PET-OMat-S (machine-learned potential) predicts that Na₃SrYSe₄ (space group P4̄3m, cubic) has a V/N of 33 A^3/atom. When LaS (Fm-3m) at ambient pressure is measured, the volume is 25.08 Å³/atom (diffraction). PBE gives rock-salt lanthanum monosulfide (space group Fm3̄m, cubic) (under 1 GPa) a V/N of 25 A^3/atom. RPBE predicts that MgSiO3 (space group R3c) (-1.2% biaxial strain in the (0001) plane) has a direction-averaged hole mass m_h (harmonic mean) of 1.792 m₀. PBEsol predicts that Zn₄VN₄ (space group P4̄3m, cubic) (under 10 GPa) has a cell parameter a of 4.613 angstrom, a calculated density of 6.233 g/cm3, a ⟨d_NN⟩ of 1.962 angstrom, a min. Zn–1NN distance of 2.037 angstrom, a maximum distance from Zn to its first-shell neighbors of 2.307 angstrom and a volume change of -5.123 %.